First-principles data

[rVV10] C5H10CdN4O4S2 in P212121, no. 19, pressurized to 6 GPa (remark: doubtful): directional harmonic mean hole mass ⟨1/mh*⟩⁻¹ = 3.381 m_e
[LDA] Sc1 Se3 Y1 in P21/m, no. 11: electron band mass = 0.74 m_e
[MACE-MPA-0 (machine-learned potential)] Cr1 O6 Sn2 in P42/mnm, no. 136, -1.6% [110] uniaxial strain: strain energy per atom = 2.427 meV/atom, uniaxial stress (tension positive) = -4.464 GPa
[LDA] Bi2 Sb1 Sc6 Te3 in C2/m, no. 12: N(E) within ~0.4 eV of EF = 0.591 states/eV per atom
[r2SCAN] YIr2B2 in Fddd: mean atomic volume = 14.6 Å³ per atom; vs experimental value: volume 14.40 Å³/atom (diffraction)
[PET-OMAD-S+D3(BJ) (machine-learned potential)] ordered Ta0.25Nb0.75P2 in P1, no. 1, (001)-plane biaxial strain: +2.4%: mean atomic volume = 15.5 Å³ per atom
[r2SCAN] Ag2 O6 P1 V1 in C2/m, no. 12 (remark: doubtful): electron band mass = 3.87 m_e
[r2SCAN] Li2 Mg1 S6 Y3 in C2/m, no. 12, applied [001]–[010] shear of +2.25%: nearest-neighbor distance averaged over all atoms = 2.667 angstrom, smallest first-neighbour distance of sulfur = 2.620 angstrom, longest center-to-vertex distance in the S coordination polyhedron = 2.770 angstrom
[r2SCAN] Co1 Mo4 Ni3 Si4 in Pm, no. 6, keeping the Ti4CoNi3Si4 lattice: N(E) within ~0.4 eV of EF = 0.732 states/eV per atom
[SevenNet-l3i5 (machine-learned potential)] Ag8Zr in I4/mmm: modulus of rigidity (Hill average) = 24.28 GPa, aggregate Young's modulus Y (VRH) = 66.86 GPa, C11 = 126.2 GPa, C12 = 62.28 GPa, C13 = 82.22 GPa, C33 = 110.3 GPa
[LDA] Ga1 Mn1 Nb1 in P63/mmc, no. 194: net magnetization = 0.59 μ_B/atom
[r2SCAN] ordered IrNiCuAl0.5Ga2.5 in I4mm, no. 107, pressurized to 16 GPa: relative volume change = -7.288 %
[PBEsol] ZrTiPt2Si2 in R3m: C33 = 283.5 GPa, C44 = 62.49 GPa, Poisson's ratio from the Hill-averaged bulk and shear moduli = 0.322, longitudinal sound velocity vl (polycrystalline) = 5.383 km s⁻¹, transverse sound velocity vt of the polycrystalline aggregate = 2.758 km s⁻¹, Debye temperature from elastic constants = 353.6 K
[PBEsol+SOC] Ga4 Mn1 Ni5 in P4/mmm, no. 123, pressurized to 5 GPa: N(E) within ~0.2 eV of EF = 0.521 states/eV per atom, largest single-site spin moment (m_max) = 3.430 μB, maximum absolute site-resolved orbital moment m_orb = 0.020 μB
[GAM] Cu2 Li2 Pd1 in R-3m, no. 166: mean atomic volume = 13.7 Å³ per atom
[r2SCAN] Cs2InCl5 in P4/mmm (remark: doubtful): directional harmonic mean hole mass ⟨1/mh*⟩⁻¹ = 1.755 m_e
[PET-OMat-S (machine-learned potential)] Al4 As7 B3 in Imm2, no. 44: modulus of rigidity (Hill average) = 56.58 GPa, aggregate Young's modulus Y (VRH) = 139.2 GPa, Poisson's ratio from the Hill-averaged bulk and shear moduli = 0.230, estimated Vickers hardness (empirical correlation) = 8.543 GPa, longitudinal sound velocity vl (polycrystalline) = 6.258 km s⁻¹, transverse sound velocity vt of the polycrystalline aggregate = 3.705 km s⁻¹
[HISS] C3H3N7S3 in P-1, at 4.5 GPa: computed bandgap energy = 1.43 eV
[r2SCAN] In1 La4 O12 Sc3 in P-1, no. 2: mean atomic volume = 13.6 Å³ per atom
[PET-OMat-S (machine-learned potential)] Ni2 Rh5 in I4/mmm, no. 139: lowest optical-branch frequency at the BZ center (negative for an imaginary mode) = 85.72 cm⁻¹
[r2SCAN] Rb2Na3Br5 in C2/m, +0.5% uniaxial strain along [001]: length of lattice vector a = 15.74 angstrom, b-axis length = 4.486 angstrom, lattice parameter c = 11.30 angstrom, mass density = 3.259 g/cm3, nearest-neighbor distance averaged over all atoms = 3.000 angstrom, smallest first-neighbour distance of sodium = 2.843 angstrom
[r2SCAN+rVV10] LiLa2RuO6 in P21/c, +2.4% biaxial strain in the (001) plane: largest single-site spin moment (m_max) = 2.023 μB, median energy of optical excitations = 6.579 eV; vs experimental value: unstrained LiLa2RuO6 (P21/c): ordered moment 2.2 μB (powder, for Ru, neutron diffraction)
[r2SCAN] Cu2 Ge1 V1 in I4/mmm, no. 139, +1% [110] uniaxial strain: length of lattice vector a = 3.604 angstrom, lattice parameter c = 7.996 angstrom, mass density = 8.015 g/cm3, nearest-neighbor distance averaged over all atoms = 2.537 angstrom, smallest first-neighbour distance of germanium = 2.537 angstrom, longest center-to-vertex distance in the Ge coordination polyhedron = 2.691 angstrom
[r2SCAN] As2 Ga5 N3 in R3m, no. 160: mass density = 5.784 g/cm3, nearest-neighbor distance averaged over all atoms = 2.071 angstrom, length of lattice vector a = 3.505 angstrom, lattice parameter c = 43.74 angstrom, average of the 4 shortest interatomic distances from the As site = 2.338 angstrom